DFT results

According to DFT (r2SCAN), the V_{In}⁰ defect (site 1 of 2) in tetragonal YSc2In3N6 (#123) (48-atom simulation cell) (remark: doubtful: the moment doesn't fit the electron count, so bands are partly filled on this k-mesh) has a theoretical largest energy gap near the Fermi level of 0.562 eV and a theoretical gap between the highest occupied and lowest unoccupied levels of 0.000 eV.

At the DFT (PBEsol) level, the Be_{Mg} defect in trigonal MgCd3S4 (#156) (1-in-4 replacement) shows a theoretical largest energy gap near the Fermi level of 1.413 eV and a theoretical gap between the highest occupied and lowest unoccupied levels of 1.413 eV.

According to HSE12, S substituting for As (next to 2 B) in In2GaBAs4 (Pmm2) (1 in 16) has a theoretical largest energy gap near the Fermi level of 0.301 eV, a theoretical gap between the highest occupied and lowest unoccupied levels of 0.203 eV, a total spin magnetic moment of the cell of 1 μ_B and a largest local spin magnetic moment μ_spin of 0.332 μ_B.

At the DFT (PBEsol) level, trigonal Mg5Zn3O8 (#156) shows a theoretical largest energy gap near the Fermi level of 1.808 eV and a theoretical gap between the highest occupied and lowest unoccupied levels of 1.808 eV.

At the hybrid DFT (HSE06) level, CsCaN3O6 (R3) shows a theoretical largest energy gap near the Fermi level of 4.780 eV and a theoretical gap between the highest occupied and lowest unoccupied levels of 4.780 eV.

According to DFT-LDA, Pb substituting for Ag (site 2 of 2) in Ag2SbAlTe4 (I-4) (1 in 10) has a theoretical largest energy gap near the Fermi level of 0.292 eV and a theoretical gap between the highest occupied and lowest unoccupied levels of 0.000 eV.

According to M06-SX, the Al_{Ga}⁰ defect (site 2 of 4) in triclinic Ga2AlPSb2 (#1) (36-atom simulation cell) has a theoretical largest energy gap near the Fermi level of 0.986 eV and a theoretical gap between the highest occupied and lowest unoccupied levels of 0.986 eV.

According to hybrid DFT (HSE06), orthorhombic In4P3As (#25) has a theoretical largest energy gap near the Fermi level of 1.072 eV and a theoretical gap between the highest occupied and lowest unoccupied levels of 1.072 eV.

According to r²SCANh, P substituting for As in ZnIn2SnAs4 (I-42m) (1 in 16) has a theoretical largest energy gap near the Fermi level of 0.719 eV and a theoretical gap between the highest occupied and lowest unoccupied levels of 0.719 eV.

At the DFT-LDA level, the Mo_{Sn} defect in 4H-tin(IV) sulfide (#186) (1-in-8 replacement) (remark: doubtful) shows a theoretical largest energy gap near the Fermi level of 0.249 eV. When undoped SnS2 (4-layer polytype, P63mc) is measured, the band gap is 2.22 eV (optical absorption).

At the hybrid DFT (HSE06) level, the Cl_{Te} defect in monoclinic K2PtTe2 (#12) (1-in-14 replacement) shows a theoretical largest energy gap near the Fermi level of 1.083 eV and a theoretical gap between the highest occupied and lowest unoccupied levels of 0.000 eV.

At the DD-r²SCANH level, BaSrCa2Sb2O (I4mm) shows a theoretical largest energy gap near the Fermi level of 1.583 eV and a theoretical gap between the highest occupied and lowest unoccupied levels of 1.583 eV.